DFT results

r2SCAN predicts that Ir₂BaP₂ (space group #129) has a volume of 20.0 Å³ per atom. In the lab, Ir2BaP2 (I4/mmm) shows a volume of 19.58 Å³/atom (diffraction).
r2SCAN gives Tm₂S₃ (space group #2) a volume of 24.3 Å³ per atom. When Tm2S3 (R-3c) is measured, the volume is 24.11 Å³/atom (diffraction).
r2SCAN predicts that NiMn2F6 (space group P42/mnm) has a volume of 12.3 Å³ per atom.
r2SCAN gives Be₇BAs₃ (space group #38) a volume of 12.1 Å³ per atom.
HSE06 gives NaAlO₄C (space group #174) a volume of 10.4 Å³ per atom.
r2SCAN predicts that K₂CsAs₇ (space group #4) has a volume of 35.4 Å³ per atom.
PBE gives Au₃Ho (space group #51) a volume of 20.0 Å³ per atom. Measurements on Au3Ho (Pmmn) find a volume of 19.13 Å³/atom (diffraction).
r2SCAN predicts that NiLa₄Sb₄ (space group #71) has a volume of 31.6 Å³ per atom.
PBE predicts that RhLaP (space group #119) has a volume of 20.8 Å³ per atom.
r2SCAN gives Ta3Ni20B6 (space group Fm-3m) a volume of 10.0 Å³ per atom.
PBE predicts that Al₅Pt₂O₁₀H₃ (space group #166) has a volume of 9.0 Å³ per atom.
r2SCAN gives NiMnP₂O₈ (space group #12) a volume of 10.2 Å³ per atom.
r2SCAN gives Co₃Fe₃O₁₂B₂ (space group #11) a volume of 10.1 Å³ per atom.
r²SCAN+rVV10 predicts that Cu₃SbSe₃ (space group #62) has a volume of 20.3 Å³ per atom. Measurements on it find a volume of 20.70 Å³/atom (diffraction).
r2SCAN gives Sn₆Fe₆Gd (space group #191) a volume of 17.7 Å³ per atom.
r²SCAN+rVV10 predicts that CsNbCl3 (space group Fd-3m) has a volume of 31.3 Å³ per atom.